Calculated properties

compound	symmetry	expt.	functional	volume [Å³ per atom]
Cd2ZnSeTe2	I-4m2	-	r2SCAN meta-GGA	30.9
RuGa	R-3m	RuGa (Pm-3m): volume 13.64 Å³/atom (diffraction)	PET-OMAD-S (machine-learned potential)	13.3